Relaxed structures from a DFT study of Ca on B's site in BN (F-43m)

They can include metastable forms and reference structures, such as a clean host or a free molecule. Learned potentials proposed many of the starting structures, and made any amorphous part.

A periodic cell (B63CaN64, net moment 1 μB), relaxed in DD-RSH-CAM:
128
Lattice="-7.2194 0 7.2194 0 7.2194 7.2194 -7.2194 7.2194 0" pbc="T T T"
Ca -7.22 7.219 0.263
N -2.705 2.704 2.694
N -4.515 4.513 2.694
N -6.331 6.329 2.681
N -8.109 8.108 2.681
B -1.807 1.806 3.6
B -3.61 3.609 3.602
B -5.413 5.412 3.6
B -7.22 7.218 3.604
N -4.512 2.707 4.501
N -6.316 4.514 4.502
N -2.709 4.51 4.501
N -8.123 6.316 4.506
N -4.516 6.314 4.502
N -9.924 8.122 4.502
N -6.317 8.121 4.506
N -8.124 9.922 4.502
B -3.607 1.805 5.404
B -5.414 3.611 5.405
B -1.807 3.606 5.405
B -7.218 5.414 5.41
B -3.613 5.412 5.405
B -9.025 7.221 5.41
B -5.415 7.216 5.41
B -7.222 9.023 5.411
B -3.614 9.025 5.411
B -5.414 10.825 5.411
N -6.312 2.713 6.312
N -8.119 4.514 6.311
N -4.514 4.512 6.305
N -9.924 6.319 6.311
N -6.318 6.316 6.311
N -2.715 6.31 6.312
N -11.724 8.127 6.312
N -8.122 8.121 6.311
N -4.515 8.118 6.311
N -9.926 9.925 6.305
N -6.32 9.923 6.311
N -8.128 11.723 6.312
B -5.344 1.875 7.22
B -7.211 3.613 7.212
B -3.61 3.609 7.206
B -1.876 5.343 7.22
B -9.023 5.415 7.216
B -5.415 5.413 7.214
B -10.825 7.227 7.212
B -7.22 7.218 7.216
B -3.615 7.21 7.212
B -9.025 9.024 7.214
B -5.417 9.021 7.216
B -7.229 10.824 7.212
N -8.107 2.708 8.11
N -9.925 4.513 8.116
N -6.313 4.515 8.119
N -11.73 6.332 8.11
N -8.121 6.317 8.116
N -4.517 6.311 8.119
N -9.923 8.126 8.119
N -6.319 8.119 8.116
N -2.709 8.105 8.11
N -8.127 9.921 8.119
N -4.514 9.924 8.116
N -11.681 9.977 8.126
N -9.978 11.679 8.126
N -6.333 11.729 8.11
N -13.24 8.417 8.343
N -8.419 13.239 8.343
B -9.022 3.611 9.018
B -5.402 3.633 9.032
B -10.827 5.416 9.018
B -7.219 5.416 9.023
B -3.634 5.401 9.033
B -9.022 7.219 9.023
B -5.417 7.218 9.023
B -10.805 9.036 9.033
B -7.221 9.021 9.023
B -3.613 9.02 9.018
B -9.038 10.804 9.032
B -5.418 10.826 9.018
B -12.553 7.264 9.07
B -14.393 9.105 9.07
B -7.266 12.551 9.07
B -9.106 14.392 9.07
N -8.122 4.512 9.92
N -9.926 6.316 9.92
N -6.317 6.316 9.921
N -8.123 8.121 9.921
N -4.514 8.121 9.92
N -9.924 9.923 9.932
N -6.317 9.924 9.92
N -11.735 11.733 9.932
N -11.686 8.131 9.967
N -13.527 9.972 9.967
N -8.132 11.684 9.967
N -9.973 13.526 9.967
B -7.217 3.62 10.836
B -9.021 5.417 10.825
B -5.415 5.413 10.827
B -10.818 7.221 10.836
B -7.22 7.218 10.828
B -3.622 7.216 10.836
B -12.622 9.035 10.85
B -9.025 9.024 10.828
B -5.419 9.02 10.825
B -10.829 10.828 10.835
B -7.222 10.816 10.836
B -9.037 12.621 10.85
N -8.121 6.318 11.721
N -9.952 8.118 11.704
N -6.319 8.119 11.72
N -11.73 9.928 11.735
N -8.12 9.95 11.704
N -13.539 11.706 11.705
N -9.929 11.729 11.735
N -11.707 13.538 11.704
B -9.041 7.251 12.603
B -7.253 9.039 12.603
B -9.026 10.832 12.63
B -14.406 12.617 12.603
B -10.826 12.631 12.63
B -12.618 14.405 12.603
N -8.275 8.273 13.36
N -13.384 13.383 13.36
N -9.953 9.952 13.534
N -11.706 11.704 13.534
B -9.049 9.047 14.382
B -10.83 10.828 14.431
B -12.61 12.609 14.382

A periodic cell (B63CaN64, charge -1), relaxed in DD-RSH-CAM:
128
Lattice="-7.2194 0 7.2194 0 7.2194 7.2194 -7.2194 7.2194 0" pbc="T T T"
Ca -7.219 7.219 0.025
N -2.706 2.704 2.703
N -4.514 4.513 2.703
N -6.325 6.324 2.704
N -8.115 8.113 2.704
B -3.61 3.609 3.609
B -5.418 5.417 3.607
B -7.22 7.218 3.607
B -9.021 9.02 3.607
N -4.514 2.705 4.51
N -6.317 4.513 4.511
N -2.707 4.512 4.511
N -8.123 6.315 4.513
N -4.514 6.315 4.511
N -9.926 8.121 4.511
N -6.316 8.122 4.513
N -8.123 9.924 4.511
B -5.418 3.607 5.417
B -7.22 5.413 5.414
B -3.609 5.416 5.417
B -9.025 7.218 5.414
B -5.415 7.218 5.414
B -10.831 9.021 5.417
B -7.22 9.024 5.414
B -9.022 10.83 5.417
N -6.323 2.708 6.321
N -8.123 4.514 6.314
N -4.514 4.513 6.314
N -9.924 6.315 6.314
N -6.318 6.317 6.316
N -2.71 6.321 6.321
N -11.73 8.116 6.321
N -8.122 8.12 6.316
N -4.516 8.121 6.314
N -9.926 9.924 6.314
N -6.317 9.923 6.314
N -8.117 11.729 6.321
B -7.218 3.606 7.219
B -9.025 5.413 7.219
B -5.414 5.413 7.219
B -10.832 7.22 7.219
B -7.22 7.218 7.219
B -3.608 7.217 7.219
B -9.026 9.024 7.219
B -5.415 9.024 7.219
B -10.83 10.828 7.226
B -7.221 10.831 7.219
B -12.592 9.066 7.269
B -9.067 12.59 7.269
N -8.115 2.707 8.113
N -9.926 4.512 8.12
N -6.316 4.514 8.121
N -11.731 6.324 8.113
N -8.122 6.317 8.119
N -4.516 6.314 8.121
N -9.924 8.122 8.121
N -6.318 8.12 8.119
N -2.709 8.113 8.113
N -8.124 9.923 8.121
N -4.514 9.925 8.12
N -11.691 9.967 8.122
N -9.968 11.689 8.122
N -6.325 11.729 8.113
N -13.308 8.349 8.344
N -8.352 13.306 8.344
B -9.021 3.606 9.02
B -10.832 5.417 9.02
B -7.22 5.413 9.025
B -9.025 7.219 9.025
B -5.414 7.218 9.025
B -10.818 9.031 9.032
B -7.22 9.024 9.024
B -3.608 9.019 9.02
B -12.626 10.839 9.032
B -9.033 10.817 9.032
B -5.419 10.83 9.02
B -10.841 12.625 9.032
B -12.591 7.272 9.066
B -14.385 9.067 9.066
B -7.274 12.589 9.066
B -9.068 14.384 9.066
N -8.123 4.512 9.923
N -9.926 6.315 9.923
N -6.316 6.315 9.922
N -8.123 8.122 9.921
N -4.513 8.122 9.923
N -9.928 9.926 9.927
N -6.317 9.925 9.923
N -11.732 11.73 9.927
N -11.691 8.123 9.966
N -13.535 9.967 9.966
N -8.124 11.69 9.966
N -9.968 13.533 9.966
B -9.022 5.417 10.83
B -10.829 7.225 10.83
B -7.22 7.218 10.831
B -12.627 9.031 10.841
B -9.031 9.03 10.82
B -5.418 9.02 10.83
B -14.433 10.829 10.83
B -10.83 10.828 10.83
B -7.227 10.828 10.83
B -12.628 12.626 10.82
B -9.032 12.625 10.841
B -10.83 14.431 10.83
N -8.117 6.321 11.726
N -9.965 8.122 11.691
N -6.323 8.116 11.726
N -11.731 9.926 11.73
N -8.123 9.964 11.691
N -13.536 11.692 11.692
N -9.928 11.73 11.73
N -11.694 13.534 11.692
B -9.062 7.269 12.594
B -10.839 9.03 12.627
B -7.27 9.061 12.594
B -12.628 10.819 12.627
B -9.031 10.838 12.627
B -14.389 12.595 12.594
B -10.82 12.626 12.627
B -12.597 14.388 12.594
N -8.338 8.336 13.314
N -13.322 13.321 13.314
N -9.965 9.964 13.533
N -11.694 11.693 13.533
B -9.064 9.062 14.384
B -10.83 10.828 14.432
B -12.596 12.594 14.385

A periodic cell (B63CaN64, net moment 1 μB), relaxed in DD-RSH-CAM with forces of up to 0.27 eV/Å left:
128
Lattice="-7.2194 0 7.2194 0 7.2194 7.2194 -7.2194 7.2194 0" pbc="T T T"
Ca -7.294 7.14 0.174
B -3.61 1.808 1.802
B -5.411 3.609 1.802
N -2.703 2.707 2.698
N -4.511 4.516 2.698
N -6.333 6.323 2.691
N -8.115 8.105 2.691
B -3.623 0.005 3.622
B -1.805 1.809 3.604
B -7.213 3.595 3.622
B -3.608 3.61 3.605
B -9.037 5.401 3.641
B -5.41 5.413 3.604
B -7.221 7.217 3.607
N -4.509 2.709 4.504
N -6.313 4.515 4.505
N -2.705 4.513 4.504
N -8.124 6.314 4.51
N -4.512 6.315 4.505
N -9.922 8.125 4.505
N -6.317 8.12 4.508
N -8.123 9.926 4.506
B -3.608 1.806 5.411
B -9.024 3.615 5.41
B -5.413 3.61 5.411
B -1.805 3.608 5.407
B -10.823 5.414 5.41
B -7.217 5.413 5.413
B -3.611 5.413 5.407
B -9.024 7.221 5.413
B -5.414 7.217 5.411
B -7.221 9.024 5.411
N -6.311 2.718 6.31
N -8.119 4.515 6.31
N -4.511 4.515 6.308
N -9.922 6.318 6.31
N -6.317 6.317 6.312
N -2.704 6.316 6.32
N -11.719 8.127 6.31
N -8.121 8.121 6.312
N -4.512 8.12 6.313
N -9.922 9.928 6.308
N -6.319 9.926 6.313
N -8.122 11.734 6.32
B -10.826 3.612 7.213
B -7.21 3.612 7.211
B -3.621 3.598 7.212
B -1.887 5.332 7.215
B -9.021 5.416 7.215
B -5.415 5.413 7.215
B -10.826 7.228 7.21
B -7.218 7.219 7.217
B -3.613 7.214 7.217
B -9.025 9.023 7.215
B -5.414 9.024 7.218
B -12.588 9.069 7.241
B -7.224 10.825 7.217
N -8.108 2.713 8.107
N -9.922 4.515 8.117
N -6.313 4.517 8.116
N -11.725 6.331 8.107
N -8.119 6.319 8.115
N -4.515 6.313 8.12
N -9.921 8.125 8.117
N -6.316 8.122 8.117
N -2.703 8.107 8.115
N -8.124 9.923 8.12
N -4.511 9.927 8.119
N -11.691 9.966 8.119
N -9.976 11.681 8.131
N -6.331 11.736 8.114
N -13.307 8.351 8.296
N -8.445 13.214 8.407
B -9.017 3.611 9.016
B -5.406 3.623 9.027
B -10.827 5.421 9.016
B -7.217 5.417 9.021
B -3.641 5.402 9.037
B -9.021 7.221 9.021
B -5.416 7.221 9.024
B -12.576 7.282 9.044
B -10.814 9.032 9.027
B -7.217 9.022 9.024
B -14.376 9.081 9.044
B -9.036 10.797 9.037
B -1.896 7.206 9.101
B -7.233 12.542 9.101
N -8.12 4.515 9.918
N -9.923 6.317 9.918
N -6.314 6.318 9.92
N -8.12 8.124 9.92
N -4.51 8.125 9.92
N -9.926 9.922 9.929
N -6.313 9.928 9.92
N -11.735 11.731 9.929
N -11.694 8.125 9.957
N -13.533 9.963 9.957
N -8.132 11.682 9.972
N -9.975 13.525 9.972
B -7.213 3.613 10.826
B -9.018 5.42 10.823
B -5.411 5.414 10.824
B -10.825 7.225 10.826
B -7.214 7.224 10.826
B -12.626 9.032 10.839
B -9.024 9.026 10.824
B -5.414 9.024 10.826
B -10.831 10.826 10.833
N -8.115 6.323 11.719
N -9.955 8.12 11.698
N -6.313 8.124 11.718
N -11.731 9.926 11.732
N -8.117 9.955 11.701
N -13.537 11.702 11.698
N -9.929 11.728 11.735
N -11.702 13.539 11.7
B -9.04 7.266 12.591
B -10.832 9.027 12.628
B -7.244 9.05 12.601
B -12.63 10.825 12.628
B -14.391 12.618 12.59
B -12.606 14.414 12.6
N -8.28 8.298 13.344
N -13.357 13.377 13.342
N -9.954 9.956 13.534
N -11.701 11.704 13.534
B -9.042 9.061 14.381
B -12.596 12.616 14.381

A periodic cell (B63CaN64, charge +3), relaxed in DD-RSH-CAM with forces of up to 0.17 eV/Å left:
128
Lattice="-7.2194 0 7.2194 0 7.2194 7.2194 -7.2194 7.2194 0" pbc="T T T"
B -3.606 3.6 0.011
Ca -7.16 7.152 0.218
B -1.816 3.615 1.802
B -3.607 5.407 1.804
N -2.712 2.705 2.692
N -4.521 4.514 2.691
N -6.343 6.336 2.67
N -8.114 8.106 2.673
B -3.624 0.03 3.611
B -1.821 1.815 3.599
B -7.207 3.592 3.62
B -3.616 3.608 3.597
B -0.034 3.615 3.609
B -9.036 5.398 3.64
B -5.412 5.404 3.602
B -1.814 5.41 3.596
B -7.226 7.219 3.613
B -3.599 7.197 3.619
B -5.406 9.03 3.638
N -4.517 2.708 4.498
N -6.32 4.515 4.499
N -2.715 4.509 4.497
N -8.127 6.315 4.502
N -4.522 6.313 4.497
N -9.929 8.124 4.498
N -6.322 8.121 4.502
N -8.131 9.922 4.498
B -3.608 1.815 5.392
B -9.023 3.612 5.418
B -5.415 3.615 5.395
B -1.821 3.602 5.392
B -10.811 5.407 5.412
B -7.22 5.415 5.414
B -3.624 5.406 5.394
B -9.025 7.221 5.412
B -5.423 7.214 5.413
B -7.228 9.018 5.412
B -3.62 9.017 5.417
B -5.414 10.806 5.412
N -6.315 2.713 6.313
N -8.123 4.511 6.311
N -4.518 4.509 6.304
N -9.929 6.317 6.308
N -6.322 6.314 6.308
N -2.723 6.307 6.31
N -11.731 8.126 6.31
N -8.128 8.121 6.307
N -4.52 8.117 6.31
N -9.933 9.926 6.303
N -6.325 9.924 6.308
N -8.132 11.729 6.311
B -5.361 1.87 7.186
B -7.218 3.624 7.214
B -3.617 3.607 7.17
B -9.023 5.416 7.218
B -5.424 5.417 7.213
B -1.884 5.356 7.188
B -10.815 7.225 7.21
B -7.224 7.217 7.216
B -3.633 7.211 7.213
B -9.024 9.018 7.213
B -5.424 9.017 7.218
B -7.233 10.812 7.211
N -8.111 2.707 8.11
N -9.931 4.512 8.115
N -6.317 4.513 8.118
N -11.741 6.335 8.103
N -8.126 6.315 8.115
N -4.521 6.309 8.118
N -9.929 8.124 8.117
N -6.323 8.119 8.114
N -2.718 8.106 8.112
N -8.132 9.923 8.116
N -4.52 9.926 8.113
N -6.343 11.739 8.102
N -11.684 9.975 8.158
N -9.983 11.678 8.156
N -13.234 8.44 8.355
N -8.457 13.239 8.356
B -5.413 3.643 9.033
B -7.226 5.418 9.017
B -3.652 5.405 9.033
B -9.022 7.215 9.018
B -5.426 7.219 9.016
B -10.796 9.027 9.037
B -7.222 9.016 9.018
B -3.624 9.029 9.021
B -9.034 10.79 9.037
B -5.415 10.819 9.023
B -7.212 1.886 9.063
B -12.554 7.244 9.074
B -1.893 7.21 9.061
B -7.257 12.547 9.079
N -8.128 4.51 9.917
N -9.933 6.315 9.917
N -6.32 6.312 9.92
N -8.126 8.119 9.92
N -4.518 8.121 9.918
N -9.924 9.92 9.938
N -6.322 9.926 9.917
N -11.737 11.729 9.934
N -11.688 8.144 9.966
N -13.514 9.97 9.965
N -8.147 11.682 9.968
N -9.978 13.502 9.966
B -5.421 5.414 10.809
B -7.224 7.217 10.811
B -9.022 9.014 10.825
B -5.418 9.028 10.815
B -10.831 10.823 10.837
N -8.125 6.314 11.718
N -9.953 8.124 11.707
N -6.321 8.118 11.717
N -11.729 9.924 11.736
N -8.128 9.945 11.709
N -13.523 11.696 11.695
N -9.93 11.721 11.736
N -11.701 13.514 11.695
B -7.231 5.383 12.576
B -9.049 7.224 12.6
B -5.39 7.229 12.579
B -7.235 9.04 12.6
N -13.327 13.329 13.283
N -8.28 8.269 13.362
N -9.951 9.945 13.529
N -11.702 11.697 13.518
B -9.053 9.044 14.411
B -12.589 12.586 14.409

A periodic cell (B63CaN64, charge +3), relaxed in DD-RSH-CAM with forces of up to 0.18 eV/Å left:
128
Lattice="-7.2194 0 7.2194 0 7.2194 7.2194 -7.2194 7.2194 0" pbc="T T T"
B -1.873 1.865 0.009
B -3.614 3.607 0.016
Ca -7.224 7.214 0.025
B -3.623 1.809 1.813
B -1.816 3.616 1.813
B -3.603 5.403 1.812
B -0.01 1.874 1.869
B -5.348 7.212 1.868
N -2.713 2.705 2.703
N -4.517 4.51 2.701
N -6.326 6.319 2.692
N -8.121 8.113 2.694
B -3.614 0.013 3.61
B -5.408 1.81 3.598
B -1.819 1.812 3.615
B -7.207 3.607 3.608
B -3.614 3.607 3.607
B -0.019 3.606 3.61
B -9.034 5.406 3.632
B -5.408 5.402 3.616
B -1.817 5.401 3.598
B -7.224 7.217 3.619
B -3.613 7.199 3.609
B -5.413 9.027 3.632
N -4.515 2.706 4.505
N -6.316 4.508 4.508
N -2.713 4.508 4.506
N -8.126 6.313 4.506
N -4.515 6.31 4.508
N -9.93 8.123 4.507
N -6.32 8.119 4.506
N -8.13 9.923 4.508
B -5.353 0.011 5.343
B -7.211 1.866 5.345
B -0.016 5.346 5.343
B -1.873 7.202 5.347
B -3.604 1.813 5.402
B -9.031 3.629 5.409
B -5.407 3.616 5.404
B -1.819 3.597 5.402
B -10.809 5.407 5.408
B -7.22 5.416 5.415
B -3.623 5.4 5.404
B -9.024 7.219 5.415
B -5.423 7.213 5.416
B -7.226 9.017 5.415
B -3.636 9.024 5.409
B -5.414 10.802 5.408
N -6.324 2.701 6.315
N -8.124 4.509 6.313
N -4.515 4.508 6.31
N -9.931 6.314 6.312
N -6.32 6.313 6.313
N -2.709 6.316 6.316
N -11.739 8.117 6.315
N -8.127 8.12 6.311
N -4.516 8.117 6.313
N -9.931 9.924 6.309
N -6.321 9.923 6.312
N -8.123 11.732 6.316
B -5.347 1.874 7.206
B -7.221 3.624 7.217
B -3.613 3.606 7.202
B -1.881 5.34 7.206
B -9.023 5.416 7.22
B -5.421 5.414 7.213
B -10.817 7.219 7.215
B -7.224 7.217 7.215
B -3.631 7.213 7.217
B -9.025 9.018 7.214
B -5.423 9.016 7.22
B -7.225 10.81 7.215
B -5.354 12.567 7.224
N -8.12 2.701 8.112
N -9.929 4.508 8.121
N -6.319 4.51 8.118
N -11.74 6.319 8.112
N -8.125 6.314 8.118
N -4.517 6.312 8.118
N -9.93 8.12 8.118
N -6.32 8.118 8.118
N -2.708 8.113 8.113
N -8.126 9.923 8.118
N -4.515 9.922 8.121
N -11.704 9.956 8.128
N -9.963 11.696 8.128
N -6.327 11.733 8.112
N -13.282 8.38 8.361
N -8.39 13.277 8.363
B -5.413 3.631 9.027
B -7.226 5.414 9.018
B -3.639 5.406 9.027
B -9.024 7.213 9.017
B -5.421 7.219 9.018
B -10.808 9.027 9.027
B -7.22 9.017 9.017
B -9.034 10.801 9.027
B -5.41 10.815 9.031
B -1.882 7.224 9.089
B -7.22 12.561 9.087
N -8.128 4.508 9.923
N -9.929 6.311 9.923
N -6.32 6.313 9.921
N -8.125 8.118 9.922
N -4.516 8.121 9.924
N -9.929 9.922 9.924
N -6.318 9.922 9.923
N -11.738 11.73 9.922
N -11.703 8.128 9.954
N -13.531 9.956 9.954
N -8.135 11.696 9.954
N -9.964 13.524 9.955
B -5.415 5.407 10.803
B -7.222 7.215 10.808
B -9.031 9.024 10.804
B -10.834 10.827 10.826
N -8.122 6.317 11.728
N -9.957 8.127 11.7
N -6.325 8.116 11.728
N -11.733 9.923 11.729
N -8.134 9.952 11.698
N -13.531 11.699 11.698
N -9.93 11.727 11.729
N -11.707 13.523 11.699
N -8.366 8.357 13.286
N -13.298 13.294 13.279
N -9.959 9.952 13.525
N -11.707 11.7 13.524

A periodic cell (B63CaN64, charge +1), relaxed in DD-RSH-CAM with forces of up to 0.16 eV/Å left:
128
Lattice="-7.2194 0 7.2194 0 7.2194 7.2194 -7.2194 7.2194 0" pbc="T T T"
Ca -7.22 7.218 0.42
N -2.705 2.704 2.688
N -4.515 4.514 2.688
N -6.338 6.336 2.662
N -8.103 8.101 2.661
B -1.812 1.81 3.595
B -3.61 3.608 3.595
B -5.409 5.407 3.594
B -7.22 7.219 3.603
N -4.511 2.708 4.493
N -6.316 4.518 4.494
N -2.71 4.509 4.493
N -8.122 6.316 4.499
N -4.52 6.315 4.495
N -9.921 8.122 4.495
N -6.317 8.121 4.5
N -8.123 9.919 4.494
B -3.603 1.809 5.39
B -9.024 3.608 5.415
B -5.41 3.616 5.39
B -1.81 3.601 5.39
B -10.829 5.414 5.415
B -7.217 5.415 5.409
B -3.617 5.41 5.39
B -9.023 7.221 5.409
B -5.417 7.215 5.41
B -7.223 9.022 5.409
B -3.61 9.024 5.415
B -5.415 10.828 5.415
N -6.304 2.724 6.301
N -8.117 4.514 6.309
N -4.514 4.513 6.3
N -9.924 6.321 6.31
N -6.318 6.315 6.308
N -2.726 6.303 6.302
N -11.714 8.134 6.301
N -8.123 8.121 6.307
N -4.515 8.116 6.309
N -9.925 9.924 6.3
N -6.322 9.922 6.31
N -8.136 11.713 6.302
B -5.337 1.881 7.158
B -7.208 3.62 7.209
B -3.61 3.609 7.172
B -1.883 5.337 7.159
B -9.021 5.417 7.215
B -5.417 5.416 7.214
B -10.817 7.231 7.208
B -7.22 7.219 7.216
B -3.623 7.207 7.209
B -9.022 9.021 7.214
B -5.419 9.019 7.215
B -7.232 10.816 7.208
N -8.101 2.712 8.109
N -9.925 4.514 8.113
N -6.31 4.516 8.119
N -11.726 6.338 8.108
N -8.12 6.317 8.115
N -4.517 6.309 8.12
N -9.922 8.129 8.12
N -6.319 8.119 8.115
N -2.714 8.1 8.108
N -8.13 9.921 8.12
N -4.515 9.923 8.113
N -6.339 11.724 8.108
N -11.677 9.98 8.152
N -9.982 11.675 8.152
N -13.196 8.46 8.306
N -8.463 13.196 8.307
B -9.024 3.618 9.018
B -5.405 3.649 9.043
B -10.822 5.415 9.018
B -7.219 5.42 9.023
B -3.65 5.403 9.044
B -9.017 7.219 9.023
B -5.422 7.218 9.023
B -10.79 9.033 9.044
B -7.221 9.016 9.023
B -3.619 9.022 9.018
B -9.035 10.789 9.044
B -5.416 10.82 9.018
B -7.176 1.918 9.066
B -1.92 7.175 9.066
B -12.521 7.262 9.066
B -7.264 12.519 9.066
N -8.121 4.514 9.919
N -9.924 6.317 9.918
N -6.318 6.316 9.923
N -8.123 8.122 9.923
N -4.515 8.119 9.919
N -9.92 9.919 9.942
N -6.319 9.923 9.919
N -11.738 11.736 9.942
N -11.682 8.137 9.968
N -13.521 9.975 9.968
N -8.139 11.681 9.968
N -9.977 13.518 9.968
B -7.221 3.63 10.843
B -9.02 5.419 10.824
B -5.42 5.419 10.836
B -10.809 7.216 10.842
B -7.22 7.219 10.828
B -3.631 7.22 10.843
B -9.02 9.018 10.838
B -5.42 9.018 10.823
B -10.829 10.828 10.844
B -7.218 10.808 10.842
B -12.619 9.039 10.857
B -9.041 12.617 10.857
N -8.12 6.317 11.72
N -9.944 8.115 11.715
N -6.319 8.12 11.72
N -11.73 9.927 11.74
N -8.116 9.941 11.716
N -13.542 11.715 11.716
N -9.929 11.728 11.74
N -11.717 13.54 11.716
B -9.026 7.246 12.611
B -7.248 9.023 12.612
B -14.412 12.632 12.611
B -12.633 14.411 12.611
N -8.238 8.235 13.4
N -13.42 13.42 13.399
N -9.946 9.944 13.539
N -11.714 11.713 13.538
B -9.039 9.038 14.381
B -10.83 10.829 14.43
B -12.62 12.618 14.382

A periodic cell (B63CaN64, charge +1), relaxed in DD-RSH-CAM with forces of up to 0.14 eV/Å left:
128
Lattice="-7.2194 0 7.2194 0 7.2194 7.2194 -7.2194 7.2194 0" pbc="T T T"
Ca -7.221 7.219 0.266
N -2.707 2.705 2.696
N -4.514 4.512 2.696
N -6.33 6.328 2.68
N -8.11 8.109 2.68
B -1.813 1.812 3.606
B -3.61 3.609 3.603
B -9.036 5.403 3.638
B -5.407 5.405 3.605
B -7.22 7.218 3.612
B -5.404 9.034 3.638
N -4.511 2.707 4.501
N -6.316 4.515 4.5
N -2.709 4.51 4.501
N -8.123 6.316 4.505
N -4.516 6.314 4.5
N -9.923 8.123 4.5
N -6.317 8.121 4.505
N -8.124 9.922 4.5
B -3.606 1.807 5.399
B -9.025 3.613 5.411
B -5.412 3.613 5.399
B -1.809 3.605 5.4
B -10.825 5.413 5.411
B -7.216 5.413 5.413
B -3.615 5.41 5.399
B -9.025 7.222 5.413
B -5.415 7.215 5.413
B -7.223 9.023 5.413
B -3.615 9.024 5.411
B -5.414 10.823 5.411
N -6.311 2.713 6.312
N -8.119 4.513 6.312
N -4.514 4.512 6.304
N -9.925 6.32 6.312
N -6.317 6.316 6.31
N -2.715 6.31 6.312
N -11.725 8.127 6.312
N -8.122 8.121 6.31
N -4.514 8.117 6.312
N -9.926 9.925 6.305
N -6.321 9.924 6.312
N -8.128 11.724 6.312
B -5.336 1.883 7.192
B -7.211 3.618 7.213
B -3.61 3.609 7.198
B -1.885 5.334 7.192
B -9.022 5.416 7.217
B -5.417 5.415 7.212
B -10.82 7.227 7.213
B -7.22 7.218 7.216
B -3.62 7.21 7.213
B -9.023 9.022 7.212
B -5.418 9.021 7.217
B -7.228 10.818 7.213
N -8.109 2.708 8.111
N -9.926 4.512 8.115
N -6.313 4.516 8.118
N -11.731 6.33 8.111
N -8.121 6.317 8.115
N -4.518 6.311 8.118
N -9.922 8.126 8.118
N -6.319 8.12 8.115
N -2.709 8.107 8.111
N -8.127 9.921 8.118
N -4.514 9.925 8.115
N -11.688 9.97 8.131
N -9.971 11.686 8.131
N -6.331 11.73 8.111
N -13.225 8.432 8.37
N -8.435 13.224 8.37
B -9.027 3.616 9.02
B -5.405 3.642 9.032
B -10.822 5.411 9.02
B -7.22 5.419 9.021
B -3.643 5.403 9.032
B -9.02 7.218 9.021
B -5.42 7.219 9.021
B -10.797 9.033 9.032
B -7.219 9.018 9.022
B -3.618 9.026 9.02
B -9.035 10.795 9.032
B -5.413 10.821 9.02
B -7.208 1.899 9.083
B -12.54 7.23 9.083
B -1.9 7.207 9.083
B -7.232 12.538 9.083
N -8.123 4.513 9.918
N -9.926 6.315 9.919
N -6.317 6.316 9.919
N -8.122 8.121 9.92
N -4.514 8.122 9.918
N -9.924 9.922 9.932
N -6.316 9.925 9.918
N -11.735 11.734 9.932
N -11.69 8.133 9.961
N -13.525 9.968 9.962
N -8.134 11.689 9.961
N -9.969 13.523 9.961
B -7.224 3.625 10.836
B -9.021 5.417 10.823
B -5.418 5.416 10.826
B -10.814 7.214 10.836
B -7.22 7.218 10.824
B -3.626 7.222 10.836
B -9.022 9.021 10.826
B -5.418 9.02 10.823
B -10.829 10.828 10.835
B -7.216 10.812 10.837
N -8.121 6.318 11.718
N -9.952 8.118 11.703
N -6.319 8.119 11.718
N -11.73 9.927 11.734
N -8.119 9.95 11.704
N -13.539 11.706 11.704
N -9.929 11.729 11.734
N -11.707 13.538 11.703
B -9.039 7.248 12.598
B -7.25 9.037 12.598
B -14.409 12.619 12.597
B -12.619 14.408 12.597
N -8.27 8.267 13.364
N -13.388 13.388 13.362
N -9.952 9.95 13.533
N -11.707 11.706 13.533
B -9.051 9.049 14.38
B -10.83 10.828 14.43
B -12.607 12.606 14.38
